LaMgMnSi$_2$ (I$\bar{4}$m2) by r2SCAN => μ_0M_s 0.42 T, spin polarization at E$_F$ -28 %
LaFe9Al4 (I4/mcm) by r2SCAN => average QTAIM charge of La 1.52 e, average QTAIM charge of Fe -0.68 e, average QTAIM charge of Al 1.15 e
La6Sb2Te3S (C2/m) by r2SCAN+rVV10 => shear modulus G 32.8 GPa, modulus of elasticity 83.4 GPa, Poisson's ratio 0.27, theoretical density 6.31 g/cm³, bulk modulus −V(∂P/∂V) 61.2 GPa, universal anisotropy 2.2
Y$_3$AsSe$_2$ (Immm) by r2SCAN => wavelength at the reflectance minimum 570 nm, R$_{min}$ at the reflectivity dip 7 %
Pb$_2$HfO$_6$ (P4$_2$/mnm) by r2SCAN => O 2p PDOS per atom integrated over occupied states 4.9, O 2p-band center vs. VBM (occupied states) -2.00 eV
Ti$_6$InSi (P$\bar{6}$m2) by r2SCAN => atomic volume 16.7 A^3/atom
eta-carbide-type Ti$_4$Ni$_2$O by r2SCAN => abs. cross section per particle volume (small sphere in water, 400–700 nm) 10 μm²/μm³, abs. cross section per particle volume (small sphere in water, 700–1350 nm) 4.8 μm²/μm³
C$_3$H$_9$ClN$_2$O$_2$ (P2$_1$) by r2SCAN+rVV10 => atomic volume 9.0 A^3/atom; vs measured: volume = 9.47 Å³/atom (293 K, diffraction)
Rb2U3TcO12 (R-3m) by r2SCAN => hole eff. mass (ab plane) 2.1 m0, m$_h$* (∥ c) 2.0 m0
ZnIn$_3$ (P4/mmm) by r2SCAN => abs. cross section per particle volume (small sphere in water, 400–700 nm) 2.7 μm²/μm³, abs. cross section per particle volume (small sphere in water, 700–1350 nm) 0.75 μm²/μm³
C$_{18}$H$_{26}$ (P$\bar{1}$) by r2SCAN+rVV10 shifted to the HSE06 gap => long-wavelength limit of the optical refractive index n$_∞$ 1.72, electronic contribution to the dielectric constant 2.95, RI at 589 nm 1.75, birefringence Δn at long wavelengths 0.239, Δn at 589 nm 0.267, Abbe number 30
Tl3Bi3TiSe8 (R-3m) by r2SCAN+rVV10 => V$_{zz}$ at the Ti nucleus 0.175 ×10²¹ V/m², EFG asymmetry (Ti) 0.00, unsigned quadrupole coupling constant (QCC) of Ti 1.04 MHz, highest Ti NQR frequency 0.224 MHz
RbAu(SO$_4$)$_2$ (P$\bar{1}$) by r2SCAN shifted to the HSE06 gap => long-wavelength limit of the optical refractive index n$_∞$ 1.83, electronic contribution to the dielectric constant 3.36, RI at 589 nm 1.90, birefringence Δn at long wavelengths 0.349, Δn at 589 nm 0.439, Abbe number 14
AcMnO4 (I41/amd) by r2SCAN+U => enthalpy of formation -2.52 eV per atom
Cs6InAs3 (P21/m) by r2SCAN+rVV10 => V$_{zz}$ at the In nucleus 23.9 ×10²¹ V/m², EFG asymmetry (In) 0.11, unsigned quadrupole coupling constant (QCC) of In 445 MHz, highest In NQR frequency 74.2 MHz
La$_2$AuZn$_4$Ge$_3$ (P$\bar{4}$m2) by r2SCAN => computed bandgap energy 0.00 eV